Crystal & Space group & Case & Method & Remark & Result & experiment \\
\hline
ordered Zr3Ga0.5Al0.5 & #187 & - & DFT (LDA) & - & calculated electronic band gap 0.0 eV & - \\
Hf2W3 & #166 & - & OFR2 & - & mean atomic volume 17 Å3/atom & - \\
Cu2RhAl3 & #65 & - & r²SCAN+rVV10 & - & density of states within about 0.2 eV of the Fermi energy 0.218 states/eV per atom & - \\
TiTaZn2 & #123 & - & DFT-HSE06 & - & net spin moment 0.3 Bohr magnetons per atom & - \\
CGeSi3 & R3m & - & DFT-r2SCAN & without LO-TO splitting & highest phonon wavenumber at q = 0 (without LO–TO splitting) 748 cm^-1 & - \\
SrLaAg2Sb2 & P-3m1 & - & DFT-HSE06 & - & mean atomic volume 28 Å3/atom & - \\
Ag6Al & C2/m & - & MACE-MPA-0 (machine-learned potential) & - & Hill-averaged shear modulus G_H 22.54 GPa; VRH-averaged elastic modulus E 62.02 GPa; ν (Hill average) 0.376; polycrystalline longitudinal sound velocity 3.526 km s⁻¹; polycrystalline shear wave velocity 1.573 km s⁻¹; Θ_D (elastic) 203.3 K & - \\
CaAlNO & #26 & - & DFT-HSE06 & - & calculated electronic band gap 3.1 eV & - \\
Li4Sr3SnGeN6 & #8 & - & DFT-HSE06 & - & calculated lowest direct band-gap energy E_dir 3.094 eV & - \\
FrCdCl3 & Pm-3m & - & SG4 & without LO-TO splitting & highest phonon wavenumber at q = 0 (without LO–TO splitting) 220 cm^-1 & - \\
YTiNi4Ga2 & #187 & - & DFT-HSE06 & - & formation enthalpy -0.5 eV atom⁻¹ & - \\
MgCd5S2Te4 & P3m1 & at 1.5 GPa & DFT-PBEsol & - & calculated electronic band gap 0.2 eV & - \\
RhAsSe & P213 & -0.75% biaxial strain in the (111) plane & MN12-SX & - & calculated lowest direct band-gap energy E_dir 2.268 eV & - \\
BaWO4 & I41/amd & - & DFT-PBEsol & without LO-TO splitting & highest phonon wavenumber at q = 0 (without LO–TO splitting) 941 cm^-1 & BaWO4 (scheelite, I41/a): highest zone-centre phonon = 926 cm⁻¹ (single crystal, 300 K, Raman scattering) \\
BaSiN2 & #122 & (110) in-plane biaxial strain of +1.6% & DFT-r2SCAN & without LO-TO splitting & highest phonon wavenumber at q = 0 (without LO–TO splitting) 989 cm^-1 & - \\
YTaSbO & #129 & - & SevenNet-l3i5 (machine-learned potential) & - & formation enthalpy -1.4 eV atom⁻¹ & - \\
Ba3CdTa2O9 & P-3m1 & - & evGW0@r²SCAN & - & calculated lowest direct band-gap energy E_dir 5.722 eV & - \\
Rh3CuNi4 & #123 & at the lattice parameters of Rh3CuAl4 & DFT-r2SCAN & - & ⟨d_NN⟩ 2.559 Å; average of the 8 shortest interatomic distances from the Ni site 2.575 Å & - \\
MgYIn2O & #123 & - & DFT-r2SCAN & - & density of states within about 0.4 eV of the Fermi energy 0.425 states/eV per atom; maximum zone-centre vibrational frequency of the computational cell 376.7 cm^-1 & - \\
La2InGe & #123 & - & DFT-PBEsol & without LO-TO splitting & highest phonon wavenumber at q = 0 (without LO–TO splitting) 154 cm^-1 & - \\
BaSrIrNiO6 & #216 & - & rMGGAC & - & net spin moment 0.5 Bohr magnetons per atom & - \\
Zr2Ti2SiGe & #74 & - & MS1 & - & density of states within about 0.4 eV of the Fermi energy 0.792 states/eV per atom & - \\
BaCu3In & #107 & at the lattice parameters of BaAg3In & DFT-HSE06 & without LO-TO splitting & highest phonon wavenumber at q = 0 (without LO–TO splitting) 127 cm^-1 & - \\
Ir4SbAs3Se4 & #146 & - & DFT-PBEsol & - & B_0 166 GPa & - \\
laitakarite (Bi4Se3) & - & - & r²SCAN+rVV10 & without LO-TO splitting & highest phonon wavenumber at q = 0 (without LO–TO splitting) 167 cm^-1 & - \\
LuRuSn & P4/nmm & - & DFT-HSE06 & - & density of states within about 0.2 eV of the Fermi energy 0.481 states/eV per atom & - \\
ScGa2N3 & #36 & - & DFT-PBEsol & - & mean atomic volume 12 Å3/atom & - \\
γ′-Ni3Al & - & (110) in-plane biaxial strain of +1.2% & HISS & - & calculated electronic band gap 0.0 eV & unstrained Ni3Al (Cu3Au type, Pm-3m): band gap = 0 eV (a metal, no gap) \\
La2Bi2O4SeS & Pm & - & DFT-HSE06 & - & formation enthalpy -2.1 eV atom⁻¹ & - \\
ordered Ge0.3Si0.7 & #119 & - & DFT-r2SCAN & - & lattice parameter a 3.895 Å; unit cell dimension c 27.54 Å; ρ 3.296 g/cc; ⟨d_NN⟩ 2.379 Å & - \\
MgGeN2 & R3m & -0.5% uniaxial strain along [0001] & AM05 & - & energy difference ΔE with respect to the unstrained lattice 0.255 meV per atom; applied uniaxial stress (σ > 0 for tension) -1.338 GPa & - \\
In5As2PSO2 & #25 & - & DFT (LDA) & - & formation enthalpy -0.5 eV atom⁻¹ & - \\